Computed values

Crystal & Symmetry & System & Functional & Result & expt. \\
\hline
LuPd3 & Pm-3m & (100) surface & r2SCAN meta-GGA & surface energy 1.7 J/m2 & - \\
ScIr2B2 & Fddd & - & r2SCAN meta-GGA & computed band gap 0.0 eV & - \\
Si2O3ClF & Pmn21 & - & r2SCAN+rVV10 & density 2.49 g/cm³; energy above competing phases 4 meV/atom; cohesive energy 5.75 eV/atom & - \\
B1 gallium(III) nitride & - & - & r2SCAN+rVV10 & volume 9 Å³/atom & GaN (P63mc): volume 11.52 Å³/atom (diffraction) \\